Simulation summary

hexagonal close-packed lanthanum, at 2 GPa | DFT-PBE (remark: doubtful) | mean Fermi velocity ⟨vF⟩: 3.327 10⁵ m/s
Ag (Fm-3m) | WC | mean Fermi velocity ⟨vF⟩: 14.12 10⁵ m/s
LuIn3 (Pm-3m) | DFT-PBEsol (remark: doubtful) | mean Fermi velocity ⟨vF⟩: 7.262 10⁵ m/s
TiCd (No. 129) | DFT-r2SCAN (remark: doubtful) | mean Fermi velocity ⟨vF⟩: 3.889 10⁵ m/s
hcp cadmium | DFT-PBEsol (remark: doubtful) | mean Fermi velocity ⟨vF⟩: 12.06 10⁵ m/s
RuCu₂Al (No. 164) | DFT-PBEsol (remark: doubtful) | mean Fermi velocity ⟨vF⟩: 3.126 10⁵ m/s
trinickel silicide (Ni₃Si) (No. 221), at 1.5 GPa | DFT-PBE | mean Fermi velocity ⟨vF⟩: 1.667 10⁵ m/s
Pd₃Ti (No. 221), on the lattice of Pd3Sn | DFT-PBE | mean Fermi velocity ⟨vF⟩: 2.164 10⁵ m/s
zirconium monosulfide (ZrS) (No. 129), +6.75% shear strain between [100] and [001] | DFT (LDA) (remark: doubtful) | mean Fermi velocity ⟨vF⟩: 5.059 10⁵ m/s
CaPb₃ (No. 221), on the lattice of LaPb3 | DFT (LDA) (remark: doubtful) | mean Fermi velocity ⟨vF⟩: 5.240 10⁵ m/s
hcp lead (No. 194) | DFT (LDA) (remark: doubtful) | mean Fermi velocity ⟨vF⟩: 10.78 10⁵ m/s | ΔE vs. FCC: 15.31 meV atom⁻¹
zirconium monotelluride (ZrTe) (No. 187), +1.2% uniaxial strain along [0001] | DFT-PBE | mean Fermi velocity ⟨vF⟩: 2.643 10⁵ m/s | elastic strain energy: 1.144 meV atom⁻¹ | uniaxial stress (tension positive): 1.398 GPa
L12 ScAl3 (Pm-3m), on the lattice of ScGa3 | DFT-PBE (remark: doubtful) | mean Fermi velocity ⟨vF⟩: 6.881 10⁵ m/s
titanium monosulfide (TiS) (No. 187) | DFT-PBE | mean Fermi velocity ⟨vF⟩: 2.261 10⁵ m/s
AuCu3-type YSn₃ | DFT-r2SCAN | mean Fermi velocity ⟨vF⟩: 7.611 10⁵ m/s | Voigt–Reuss–Hill shear modulus: 19.21 GPa | polycrystalline Young's modulus (Hill): 52.30 GPa | elastic stiffness constant C11: 76.68 GPa | elastic stiffness constant C12: 55.85 GPa | elastic stiffness constant C44: 28.92 GPa
L12 PdCu₃, +0.8% biaxial strain in the (001) plane | DFT-r2SCAN (remark: doubtful) | mean Fermi velocity ⟨vF⟩: 7.348 10⁵ m/s
Ti (P6/mmm), at 6 GPa | DFT-PBEsol | mean Fermi velocity ⟨vF⟩: 2.505 10⁵ m/s | Voigt–Reuss–Hill shear modulus: 67.96 GPa | polycrystalline Young's modulus (Hill): 175.5 GPa | elastic stiffness constant C11: 231.1 GPa | elastic stiffness constant C12: 105.9 GPa | elastic stiffness constant C13: 74.08 GPa; vs expt.: Ti (P6/mmm) at ambient pressure: shear modulus = 60 GPa (polycrystal, resonant ultrasound), Young's modulus = 152 GPa (polycrystal, resonant ultrasound), C11 = 178.9 GPa (300 K, measured polycrystal stiffness), C12 = 90.2 GPa (300 K, measured polycrystal stiffness), C13 = 60.8 GPa (300 K, measured polycrystal stiffness)
AuCu3-type LaPd₃ | DFT-PBE | mean Fermi velocity ⟨vF⟩: 7.220 10⁵ m/s
L11 PtCu (No. 166), +3% biaxial strain in the (0001) plane, other dimensions held | DFT-PBEsol | mean Fermi velocity ⟨vF⟩: 6.600 10⁵ m/s | free-carrier plasma energy averaged over all directions: 6.520 eV | free-carrier plasma energy in the ab plane: 7.323 eV | ωp ∥ c: 4.504 eV | ρ0λ averaged over transport directions: 8.758 10⁻¹⁶ Ω m² | (ρλ)_ab: 6.983 10⁻¹⁶ Ω m²
NiAgCu₂ (No. 139) | revPBE | mean Fermi velocity ⟨vF⟩: 5.816 10⁵ m/s
TiRu (No. 221), on the lattice of ZrRu | PBE+SOC (remark: doubtful) | mean Fermi velocity ⟨vF⟩: 4.921 10⁵ m/s
TiCoCu2 (P4mm) | DFT-PBEsol | mean Fermi velocity ⟨vF⟩: 2.870 10⁵ m/s | free-carrier plasma energy averaged over all directions: 3.528 eV | free-carrier plasma energy in the ab plane: 4.067 eV | ωp ∥ c: 2.065 eV | ρ0λ averaged over transport directions: 14.94 10⁻¹⁶ Ω m² | (ρλ)_ab: 11.22 10⁻¹⁶ Ω m²
B2 CuPd (No. 221) | DFT (LDA) | mean Fermi velocity ⟨vF⟩: 3.713 10⁵ m/s | Voigt–Reuss–Hill shear modulus: 56.37 GPa | polycrystalline Young's modulus (Hill): 154.9 GPa | elastic stiffness constant C11: 231.4 GPa | elastic stiffness constant C12: 191.3 GPa | elastic stiffness constant C44: 109.0 GPa
hcp magnesium (No. 194), +1% biaxial strain in the (0001) plane | DFT-PBEsol (remark: doubtful) | mean Fermi velocity ⟨vF⟩: 9.224 10⁵ m/s
hcp rhenium (No. 194) | DFT-PBE (remark: doubtful) | mean Fermi velocity ⟨vF⟩: 5.004 10⁵ m/s
W₃Ni (No. 221) | DFT-PBEsol (remark: doubtful) | mean Fermi velocity ⟨vF⟩: 4.842 10⁵ m/s
D022 VAl3 (I4/mmm) | DFT-PBE | mean Fermi velocity ⟨vF⟩: 2.113 10⁵ m/s
TiGe (No. 194) | optB88-vdW (remark: doubtful) | mean Fermi velocity ⟨vF⟩: 2.631 10⁵ m/s
B11 TiAg, +3% biaxial strain in the (001) plane, other dimensions held | DFT-r2SCAN (remark: doubtful) | mean Fermi velocity ⟨vF⟩: 3.032 10⁵ m/s | elastic strain energy: 22.74 meV atom⁻¹
epsilon-titanium hydride (No. 139) | WC (remark: doubtful) | mean Fermi velocity ⟨vF⟩: 2.414 10⁵ m/s
B2 cobalt aluminide, +1.5% uniaxial strain along [110] | DFT-PBE (remark: doubtful) | mean Fermi velocity ⟨vF⟩: 2.793 10⁵ m/s
barium monosilicide (BaSi) (No. 63), on the lattice of SrSi | PBE+D3(BJ) | mean Fermi velocity ⟨vF⟩: 2.929 10⁵ m/s